Computed values

MACE-MPA-0 (machine-learned potential) run on AlFe2BiO6 (R3) finished: elastic constant C44 = 54.91 GPa, Poisson's ratio (Hill average) = 0.328, longitudinal speed of sound in a polycrystal = 6.069 km/s, transverse speed of sound in a polycrystal = 3.072 km/s, elastic Debye temperature = 454.3 K
PET-MAD-S 1.6 (machine-learned potential) run on InBAsP (R3m) finished: elastic constant C44 = 42.31 GPa, Poisson's ratio (Hill average) = 0.285, Vickers hardness (empirical estimate) = 5.679 GPa, longitudinal speed of sound in a polycrystal = 4.997 km/s, transverse speed of sound in a polycrystal = 2.741 km/s, elastic Debye temperature = 339.8 K
MACE-MPA-0+D3(BJ) (machine-learned potential) run on CdSnO3 (R32) finished: elastic constant C44 = 48.61 GPa, Poisson's ratio (Hill average) = 0.350, longitudinal speed of sound in a polycrystal = 5.472 km/s, transverse speed of sound in a polycrystal = 2.630 km/s, elastic Debye temperature = 373.5 K; vs experiment: CdSnO3 (perovskite structure, Pnma): longitudinal speed of sound 6.33 km/s (polycrystal), transverse speed of sound 3.38 km/s (polycrystal)
PBEsol run on YBi (yttrium bismuthide) (Fm-3m), at the lattice parameters of YSb finished: elastic constant C44 = 19.24 GPa, Poisson's ratio (Hill average) = 0.292, longitudinal speed of sound in a polycrystal = 3.799 km/s, transverse speed of sound in a polycrystal = 2.058 km/s, elastic Debye temperature = 223.6 K
SevenNet-l3i5 (machine-learned potential) run on Al5P2As3 (R3m) finished: elastic constant C44 = 30.15 GPa
PET-MAD-S 1.6+D3(BJ) (machine-learned potential) run on Zn3Be2S4Se (R3m) finished: elastic constant C44 = 36.21 GPa, Poisson's ratio (Hill average) = 0.281, longitudinal speed of sound in a polycrystal = 5.867 km/s, transverse speed of sound in a polycrystal = 3.235 km/s, elastic Debye temperature = 411.1 K
MACE-MPA-0 (machine-learned potential) run on PbGe7 (P3m1) finished: elastic constant C44 = 24.78 GPa, Poisson's ratio (Hill average) = 0.294, longitudinal speed of sound in a polycrystal = 4.141 km/s, transverse speed of sound in a polycrystal = 2.237 km/s, elastic Debye temperature = 252.6 K
PBEsol run on W (tungsten) finished: elastic constant C44 = 151.0 GPa, Poisson's ratio (Hill average) = 0.292, longitudinal speed of sound in a polycrystal = 5.242 km/s, transverse speed of sound in a polycrystal = 2.839 km/s, elastic Debye temperature = 376.9 K; vs experiment: C44 160.7 GPa (single crystal, 298 K), Poisson's ratio 0.28 (polycrystal, 295 K), longitudinal speed of sound 5221 m/s (293 K, annealed), transverse speed of sound 2879 m/s (bcc, polycrystal), Debye temperature 400 K (calorimetric, low-temperature limit)
Stillinger-Weber (force field) run on 6H-zinc sulfide (P63mc) finished: elastic constant C44 = 20.55 GPa, Poisson's ratio (Hill average) = 0.372, longitudinal speed of sound in a polycrystal = 5.161 km/s, transverse speed of sound in a polycrystal = 2.327 km/s, elastic Debye temperature = 289.1 K; vs experiment: ZnS (F-43m): transverse speed of sound 2.776 km/s (295 K, Voigt-Reuss-Hill average of measured elastic constants); ZnS (phase not stated): Poisson's ratio 0.3; ZnS (β (cubic), F-43m): Debye temperature 340 K (single crystal); ZnS (β, F-43m): longitudinal speed of sound 5.51 km/s
PBEsol run on AlNi2Mo (Fm-3m) finished: elastic constant C44 = 109.1 GPa, Poisson's ratio (Hill average) = 0.397
GFN1-xTB (tight binding) run on AlB5P6 (P-6m2) finished: elastic constant C44 = 4.38 GPa, Poisson's ratio (Hill average) = 0.333
PET-MAD-S 1.6 (machine-learned potential) run on VZr2N3 (P-6m2) finished: elastic constant C44 = 109.3 GPa
PBEsol run on Sn3Si5 (P-43m) finished: elastic constant C44 = 51.87 GPa, Poisson's ratio (Hill average) = 0.246, Vickers hardness (empirical estimate) = 6.315 GPa, longitudinal speed of sound in a polycrystal = 5.486 km/s, transverse speed of sound in a polycrystal = 3.185 km/s, elastic Debye temperature = 359.9 K
Stillinger-Weber (force field) run on HgCd4Te5 (R3m) finished: elastic constant C44 = 16.98 GPa, Poisson's ratio (Hill average) = 0.308, longitudinal speed of sound in a polycrystal = 3.272 km/s, transverse speed of sound in a polycrystal = 1.724 km/s, elastic Debye temperature = 177.2 K
optB86b-vdW run on NiAl2 (Fm-3m) finished: elastic constant C44 = 51.85 GPa, Poisson's ratio (Hill average) = 0.300, longitudinal speed of sound in a polycrystal = 6.712 km/s, transverse speed of sound in a polycrystal = 3.589 km/s, elastic Debye temperature = 483.0 K
LDA run on SnTe (R3m) finished: elastic constant C44 = 54.07 GPa, Poisson's ratio (Hill average) = 0.233, longitudinal speed of sound in a polycrystal = 3.735 km/s, transverse speed of sound in a polycrystal = 2.205 km/s, elastic Debye temperature = 233.3 K; vs experiment: SnTe (Fm-3m): Poisson's ratio 0.3 (ultrasonic pulse echo), longitudinal speed of sound 3.23 km/s (298 K), transverse speed of sound 1750 m/s (ultrasonic pulse echo); SnTe (rock salt, Fm-3m): Debye temperature 150 K (300 K)